formula & symmetry & theory & energy of formation [eV per atom] & expt. \\
\hline
PdV2Se6 & C2/m & r2SCAN+rVV10 & -0.63 & - \\
K24Ag7LaF48 & P-1 & r²SCAN & -2.49 & - \\
ordered Mg0.25Zn0.75Se & P-43m & r²SCAN & -0.99 & - \\
Ti6O & P-31m & r²SCAN & -0.88 & - \\
rhombohedral LaOF & - & vdW-DF3-opt2 & -4.04 & formation enthalpy -1211 kJ/mol (powder, 298 K, oxide melt drop solution calorimetry) \\
SrIn & Cmcm & r²SCAN & -0.56 & - \\
InGaTeSe & P-6m2 & r2SCAN+rVV10 & -0.53 & - \\
Ho3FeB7 & Cmcm & r²SCAN & -0.65 & - \\
BaCaSb3 & Pnna & r2SCAN+rVV10 & -0.93 & - \\
Er2AsBr2 & P-3m1 & r2SCAN+D4 & -1.95 & - \\
stannite CuZn2GaSe4 & I-42m & HSE06+D3 & -0.71 & - \\
Bi4O7 & P-1 & HSE06+D3 & -1.08 & - \\